DFT results

crystal & space group & system & functional & remark & result & experimental value \\
\hline
MgZn3O4 & R-3m & - & HSE03 & - & calculated smallest direct gap 2.981 eV & MgZn3O4 (alloy, P63mc): band gap 3.83 eV (film, optical absorption) \\
KLi$_2$PS$_4$ & I$\bar{4}$2m & (100) facet, 13.0 Å thick film & PBEsol & doubtful: it includes the strain energy of another functional's geometry & surface energy 0.3 J/m2 & - \\
Tl$_3$AsSe$_2$S & Cm & - & PBE & - & mean distance from S to its nearest neighbour 2.267 Å; mean distance from Se to its nearest neighbour 2.437 Å & - \\
zinc blende ZnS & F$\bar{4}$3m & (110) facet, 7.6 Å thick film & PBEsol & - & surface energy 0.5 J/m2 & - \\
rock salt LiCl & - & (110) facet, 14.3 Å thick film & PBE+D3(BJ) & - & surface energy 0.5 J/m2 & - \\
HfZrTiSiO$_8$ & Imm2 & - & PBEsol & - & static dielectric constant 88 & - \\
ordered Cd$_{0.25}$Hg$_{0.5}$Zn$_{0.25}$Te & Pmm2 & As replacing Te (As$_\text{Te}$) (next to 2 Hg and 2 Zn), 25% As substitution & PBE & - & calculated gap between filled and empty levels 0.000 eV & - \\
η-MgZn$_2$ & - & (10$\bar{1}$0) facet, 8.9 Å thick film & PBEsol & - & work function 3.9 eV & - \\